DFT results

Crystal	Space group	Case	Theory	Remark	Result	experiment
TiSnO4	I-4m2, #119	-	r2SCAN meta-GGA	-	incompressibility 187 GPa	-
Li2S	Immm, #71	P_S, under +3.6% of biaxial strain in the (110) plane, 1 in 8	PET-OMat-S (machine-learned potential)	-	energy of substitution 3.20 eV	-
BiSbSeTe2	P21/m, #11	-	PBE+D3(BJ)	-	volume per atom 30.8 A^3/atom	-
Cd3Hg2Te5	I-4m2	(100) surface, 6.9 Å film	DFT (PBEsol)	-	CBM depth below vacuum 4.02 eV	-
fcc Ir	Fm-3m	-	revPBE	-	volume per atom 14.6 A^3/atom	volume 14.15 Å³/atom (diffraction)
FeNi	Pm-3m	-	PET-OMat-S (machine-learned potential)	-	volume per atom 11.4 A^3/atom	FeNi (P4/mmm): volume 11.49 Å³/atom (diffraction)
zinc-blende BP	-	(110) slab, 20.8 Å film	DFT (PBE)	-	ionization potential (IP) 5.46 eV	-
BaScO2I	Cmcm, #63	-	HSEsol	-	computed smallest valence-to-conduction band gap at the same k-point 4.069 eV	-
WThB₄	Cmmm	Ba-on-Th substitution, substituted fraction x = 1/4	r2SCAN meta-GGA	-	energy of substitution 3.25 eV	-
InB2N3	R-3c, #167	nanosheet, 2 layers	HSE06@PBE	-	computed smallest valence-to-conduction band gap at the same k-point 3.633 eV	-
Co2Ni2Si7Ge	Fmm2	Cu substituting for Si (site 1 of 5), 1 in 14	DFT-LDA	doubtful: it includes the strain energy of another functional's geometry	energy of substitution 1.19 eV	-
SnPbGe2Se4	Pm, #6	-	DFT-LDA	-	volume per atom 23.7 A^3/atom	-